DFT results

We ran GGA-PBEsol on an Al_P center (site 2 of 2) in orthorhombic CdP2 (1 of 16 replaced) and found that its calculated largest energy gap near the Fermi level is 0.490 eV and its calculated HOMO-LUMO gap is 0.490 eV. In experiments on undoped CdP2 (P43212), the band gap is 2.06 eV (single crystal, 300 K).
When monoclinic TiCl3 (C2/c) is calculated with HSE12s, the max. atomic spin moment ms is 0.867 μB.
We ran GGA-PBEsol on the (11-20) surface of SnZrBr6 (R-3) (10.2 Å film) and found that its ionization potential (IP) is 6.5 eV.
When hexagonal Y3IrCu2Al3 (P-62m) is calculated with HSE06 hybrid DFT, the D(E) averaged from about 0.4 eV below to about 0.4 eV above EF is 0.639 states/eV per atom.